When NaLaAu2Sb2 [P-6m2] is calculated with r2SCAN+rVV10, the cell volume per atom is 26.7 Å³ per atom.
We ran rev-vdW-DF2 on bismuth sulfide bromide [Pnma, no. 62] and found that its cell volume per atom is 30.0 Å³ per atom. In the lab, it shows a volume of 26.00 Å³/atom (diffraction).
We ran r2SCAN+rVV10 on GaSSi [R-3m, no. 166] and found that its cell volume per atom is 21.2 Å³ per atom.
We ran r2SCAN+rVV10 on Ag2IInS2 [Cmc21, no. 36] and found that its cell volume per atom is 26.1 Å³ per atom.
When CsGaSbBr7 [Pnma] is calculated with r2SCAN+rVV10, the cell volume per atom is 35.0 Å³ per atom.
When corderoite (Cl2Hg3S2) [I213, no. 199] is calculated with HSE06, the cell volume per atom is 27.1 Å³ per atom. In the lab, it shows a volume of 25.60 Å³/atom (diffraction).
We ran r2SCAN on AlIrTi [P-62m, no. 189] and found that its cell volume per atom is 15.1 Å³ per atom.
When CuMg2 [Fddd, no. 70] is calculated with r2SCAN, the cell volume per atom is 17.7 Å³ per atom. Experimentally, it has a volume of 18.22 Å³/atom (diffraction).
We ran HSE06+D3 on thallous oxide [P-3m1, no. 164] and found that its cell volume per atom is 22.0 Å³ per atom. Measurements on Tl2O (R-3m) find a volume of 22.51 Å³/atom (diffraction).
When HgRbS3Y [P21/m, no. 11] is calculated with r2SCAN+rVV10, the cell volume per atom is 28.5 Å³ per atom.
When BrO5ScZr2 [Pmmn, no. 59] is calculated with r2SCAN+D4, the cell volume per atom is 14.1 Å³ per atom.
We ran PBEsol on Na2TiNiH6 [P4/mmm] and found that its cell volume per atom is 9.2 Å³ per atom.